compound & space group & case & method & remark & result & observed \\
\hline
tetragonal MgCd$_{2}$S$_{3}$ & I4/mmm & - & vdW-DF-C09 & - & calculated min. direct gap 1.446 eV & - \\
monoclinic Si & C2/m & - & r2SCAN meta-GGA & - & calculated min. direct gap 0.707 eV & Si (phase not stated): smallest direct gap = 3.4 eV (4 K) \\
orthorhombic LuLaMgO$_{4}$ & Aem2 & at a pressure of 6 GPa & HSE06@PBE & - & calculated min. direct gap 5.921 eV & - \\
monoclinic B$_{6}$P$_{5}$As & Cm & sheared by +1.12% between the [001] and [010] axes & evGW@r²SCAN & - & calculated min. direct gap 2.168 eV & - \\
orthorhombic C$_{4}$H$_{6}$O$_{2}$ & Fdd2 & at a pressure of 8 GPa & HSEsol & - & calculated min. direct gap 6.047 eV & - \\
Hf2SnSSe5 & P3m1 & +1% biaxial strain in the (0001) plane & r²SCAN0 & - & calculated min. direct gap 2.781 eV & - \\
triclinic Zn$_{6}$S$_{2}$Te$_{3}$Se & P1 & - & HSE06 hybrid DFT & - & calculated min. direct gap 2.156 eV & - \\
trigonal Pb$_{3}$S$_{2}$Te & P$\bar{3}$m1 & - & WC & - & calculated min. direct gap 0.379 eV & - \\
C36H30N4 & P-1 & - & DFT-LDA & doubtful: the cell isn't fully relaxed & calculated min. direct gap 0.703 eV & - \\
rhombohedral BiTlLiCs & R3m & - & MS2 & - & calculated min. direct gap 0.847 eV & - \\
AgC4N3 & Ima2 & - & LC-ωPBE & - & calculated min. direct gap 10.07 eV & - \\
rock-salt YN & Fm$\bar{3}$m & -1% equibiaxial strain in (111) & RS-DDH & - & calculated min. direct gap 1.218 eV & unstrained YN (Fm-3m): smallest direct gap = 1.45 eV (powder, optical absorption edge) \\
monoclinic WO3 & P21/c & +1% biaxial strain in the (010) plane & rev-vdW-DF2 & - & calculated min. direct gap 1.308 eV & unstrained WO3 (P21/c): smallest direct gap = 3.5 eV (direct optical gap, photoelectrochemical) \\
tetragonal Al$_{4}$InP$_{2}$As$_{3}$ & I$\bar{4}$m2 & - & r²SCANh+SOC & - & calculated min. direct gap 2.041 eV & - \\
HgO & P3221 & +1% uniaxial strain along [11-20] & DFT-LDA & - & calculated min. direct gap 1.422 eV & - \\
monoclinic AlBN$_{2}$ & C2/m & - & r2SCAN meta-GGA & - & calculated min. direct gap 3.534 eV & - \\
monoclinic Al$_{2}$HfF$_{8}$ & C2/m & in the HfGa$_{2}$F$_{8}$ lattice & DD-RSH-CAM & - & calculated min. direct gap 5.954 eV & - \\
rhombohedral Zn$_{5}$Be$_{2}$S$_{7}$ & R3m & - & evGW0@r²SCAN & - & calculated min. direct gap 4.128 eV & - \\
triclinic SnInCuTeSe$_{3}$ & P1 & -1.2% uniaxial strain parallel to [010] & HSE06 hybrid DFT & - & calculated min. direct gap 1.226 eV; strain energy 0.375 meV atom⁻¹; axial stress under uniaxial loading (tensile positive) -0.373 GPa & - \\
tetragonal Mg$_{3}$Hg$_{2}$S$_{4}$Se & I$\bar{4}$m2 & - & DFT (PBEsol) & - & calculated min. direct gap 1.286 eV & - \\
CdClI & P21/m & +1.2% uniaxial strain along [001] & GLLB-SC & - & calculated min. direct gap 3.919 eV & - \\
SrHgGeSe4 & Ama2 & - & r²SCAN0 & - & calculated min. direct gap 2.987 eV & optical gap = 2.42 eV (at an unstated temperature) \\
YLuN2 & P-3m1 & at 4 GPa & r2SCAN meta-GGA & - & calculated min. direct gap 0.902 eV & - \\
Ag2O & Fd-3m & - & optB88-vdW & - & calculated min. direct gap 0.882 eV & Ag2O (Pn-3m): band gap = 1.46 eV (p-type) \\